According to at 0 K, r2SCAN, TlPbF3 (R3c) has a max. clamped EO coefficient r_ij of 5.10 pm/V, a n³r^S in the optimum orientation of 33.3 pm/V and a maximum ratio of clamped n³r to the dielectric constant in the field direction of 1.86 pm/V. According to HSE, Ag2InRhF8 (Cm) has a computed minimum direct energy gap of 2.09 eV. At the HSE level, Ge2O3S (C2) shows a computed minimum direct energy gap of 4.46 eV. According to r²SCAN, PaZr (Pnma) has a magnetic moment of 0.00 μB/atom. According to GGA-PBEsol, LiTa2S4 (P-3m1) has an e-ph-limited resistivity at room temperature, minimised over current direction of 46.56 micro-ohm cm, a ratio of the resistivity along the least conductive direction to that along the most conductive of 18.94, a resistivity due to phonon scattering at 77 K, calculated with Ziman's formula of 9.90 micro-ohm cm, a phonon-limited TCR at room temperature of 0.38 % per K, a Drude scattering time τ at room temperature of 9.7 fs and a ħω_p (PBEsol) of 2.72 eV. According to GGA-PBEsol, BaLaAu2Sb2 (P-6m2) has a crystallographic density D_x of 9.00 g/cc and a Fermi-level density of states of 0.37 per eV per atom. According to r²SCAN, ScMnB4 (Cmmm) has a cell volume per atom of 8.8 A^3/atom. Measurements on Zn2SbN3 (alloy, P63mc) find a band gap of 1.55 eV (film, 4.25 K, near-band-edge photoluminescence). At the HSE level, wurtzite-derived Zn2SbN3 (Cmc21) shows a computed bandgap of 1.53 eV. According to r2SCAN+rVV10, Li2AgBiSe3 (Cc) has a crystallographic density D_x of 5.83 g/cc, an E_compound − E_competing phases of 66 meV/atom and an E_coh of 3.18 eV atom⁻¹. Experimentally, Ti0.25Tc0.75 (alloy, bcc, Im-3m) has a superconducting temperature of 5.1 K (polycrystal, as-cast, inductive). At the isotropic Eliashberg theory in PBEsol level, TiTc3 (Fm-3m) shows a superconducting transition temperature from isotropic Eliashberg theory of 11.6 K. According to r2SCAN, for one domain at 0 K, LiBO2 (Pca21) has a magnitude of the longitudinal piezoelectric coefficient d_33 along c of 3.0 pC/N. According to G0W0@r2SCAN (with r2SCAN's spin-orbit coupling added), Tl3InCl4 (R-3m) has a computed spin-orbit-corrected G0W0 minimum direct gap of 3.05 eV and a lowest direct bandgap relative to the fundamental bandgap (one-shot GW with spin-orbit interaction) of 0.19 eV. According to r2SCAN, of the electrons alone, at long wavelengths, Tm3ScTe6 (C2/m) has a refraction index of 2.964 and an optical anisotropy Δn of 0.200. At the r²SCAN level, MgOs2Si2 (I4/mmm) shows a crystallographic density D_x of 9.64 g/cc, an E_coh of 5.78 eV atom⁻¹ and a Fermi-level density of states of 0.272 per eV per atom. According to r2SCAN+rVV10, from the optical spectrum, BaHg2Bi (Fm-3m) has a ħω_p (Drude) of 4.84 eV. According to GGA-PBEsol, CaY3Pd4 (Im-3m) has a computed bandgap of 0.00 eV.